First-principles data

* PtO(SO4) (P21/c, No. 14): r²SCAN+rVV10 average volume per atom 12.0 Å³ per atom
* Bi2TaO5 (Immm, No. 71): r²SCAN+rVV10 calculated band gap 0.00 eV
* K3NaCd2Bi2O (Immm): r2SCAN modulus of elasticity in shear 15 GPa, modulus of elasticity in tension 38 GPa
* Mn3IrH (P-4m2, No. 115): r2SCAN largest atom-resolved magnetic moment 3.27 μB, volume magnetization μ_0M 0.00 T, absolute spin polarisation at the Fermi level 0.00 %, energy change from FM to the most stable non-FM ordering -346 meV per magnetic atom
* Li2Mn2GeO5 (Imm2, No. 44): r2SCAN mass density 4.03 g/cc, formation energy with respect to competing phases 94 meV atom⁻¹, E_coh per atom 4.74 eV/atom
* Bi2WTe5 (P1): r²SCAN+rVV10 average volume per atom 32.0 Å³ per atom
* TiO2 (I-42d, No. 122): r2SCAN calculated smallest direct band-gap energy E_g,dir 4.02 eV [lab value: TiO2 (anatase, I41/amd): smallest direct gap 3.98 eV (experiment quoted from earlier work)]
* Y2NbO5 (C2/m, No. 12): r2SCAN average volume per atom 13.6 Å³ per atom
* PtSnCO6 (P21, No. 4): r²SCAN+rVV10 magnetic moment per atom 0.00 Bohr magnetons per atom
* NiMnRuO4 (Imma, No. 74): r²SCAN+U modulus of elasticity in shear 49 GPa, modulus of elasticity in tension 133 GPa
* LaAu3O6 (Pmmn, No. 59): r2SCAN formation energy per atom -1.14 eV/atom
* Nd2Mn2AlGeSi2 (Amm2, No. 38): r2SCAN average volume per atom 19.5 Å³ per atom
* Ru2Pd3Sb5 (Pnma, No. 62): r²SCAN+rVV10 mass density 9.76 g/cc, formation energy with respect to competing phases 31 meV atom⁻¹, E_coh per atom 4.40 eV/atom, N(E_F) 0.38 per eV per atom
* RhSiSe (P21/c, No. 14), spin-unpolarized: r²SCAN+rVV10 mass density 6.83 g/cc, E_coh per atom 5.12 eV/atom
* TcPd5 (C2/m): r2SCAN largest atom-resolved magnetic moment 1.94 μB, volume magnetization μ_0M 0.00 T, absolute spin polarisation at the Fermi level 0.00 %, energy change from FM to the most stable non-FM ordering -97 meV per magnetic atom
* SmIn5Al6O18 (Pmc21): HSE06 (remark: 4f levels left out) calculated band gap 4.28 eV
* La3MoS6 (Pnnm): HSE06+D3 calculated smallest direct band-gap energy E_g,dir 1.20 eV, mass density 5.37 g/cc
* Be2Mo2BN5 (R3m, No. 160): r2SCAN formation energy per atom -0.92 eV/atom
* BaZrWN4 (P-1): r2SCAN formation energy per atom -1.29 eV/atom
* Ba2Zn3Se5 (Cm, No. 8): r2SCAN calculated smallest direct band-gap energy E_g,dir 1.70 eV
* In5As4P (P21): r²SCAN+rVV10 magnetic moment per atom 0.00 Bohr magnetons per atom
* PtAu2CrO6 (Cmmm, No. 65): r²SCAN+U largest atom-resolved magnetic moment 1.22 μB, volume magnetization μ_0M 0.06 T, absolute spin polarisation at the Fermi level 15 %, energy change from FM to the most stable non-FM ordering 5 meV per magnetic atom
* ScIn3Se6 (I41/amd): r²SCAN+rVV10 average volume per atom 26.8 Å³ per atom
* TaNb2N5 (Cmcm, No. 63): r²SCANh average volume per atom 12.7 Å³ per atom
* CrNbRuSe6 (Pc, No. 7): r²SCAN+rVV10 mass density 6.47 g/cc, formation energy with respect to competing phases 54 meV atom⁻¹, E_coh per atom 4.42 eV/atom, N(E_F) 0.09 per eV per atom
* Al2RuO5 (Pnnm, No. 58): r2SCAN mass density 4.19 g/cc, formation energy with respect to competing phases 121 meV atom⁻¹, E_coh per atom 5.85 eV/atom
* Sc2V3Sb4 (P21/m, No. 11): r²SCAN+rVV10 magnetic moment per atom 0.00 Bohr magnetons per atom
* Ni4AlPSe4 (P-42c): r²SCAN+rVV10 mass density 4.97 g/cc, formation energy with respect to competing phases 285 meV atom⁻¹, E_coh per atom 4.06 eV/atom
* ZnNiFeScO5 (P3m1, No. 156): r²SCAN+U bulk modulus 171 GPa
* NaSr2CdSnBi (P3m1, No. 156), (10-11)-oriented surface: r²SCAN+rVV10 (remark: may be polar) surface energy 0.69 J/m^2
* HfVMnC (I4mm, No. 107): r2SCAN mass density 9.24 g/cc, formation energy with respect to competing phases 108 meV atom⁻¹, E_coh per atom 6.02 eV/atom, N(E_F) 0.35 per eV per atom
* Ca3Nd3Cu3AlO12 (P4/nmm): r2SCAN mass density 6.03 g/cc, formation energy with respect to competing phases 34 meV atom⁻¹